BaPbF4 (P4/nmm) was studied in SevenNet-0+D3(BJ) (machine-learned potential) (remark: without LO-TO splitting), where its maximum zone-center phonon frequency (no LO-TO splitting) equals 397 cm⁻¹.

Within SevenNet-0 (machine-learned potential), Sr2Ca2Bi2O (Imm2) (remark: without LO-TO splitting) is found to have a maximum zone-center phonon frequency (no LO-TO splitting) of 273 cm⁻¹.

rock-salt sodium iodide was studied in DFT-PBEsol (remark: without LO-TO splitting), where its maximum zone-center phonon frequency (no LO-TO splitting) equals 120 cm⁻¹. In the lab, NaI (Fm-3m) shows a highest zone-centre phonon of 115 cm⁻¹ (film, far-infrared transmission).

NbMoSe3S (P3m1) was studied in rev-vdW-DF2 (remark: without LO-TO splitting), where its maximum zone-center phonon frequency (no LO-TO splitting) equals 376 cm⁻¹.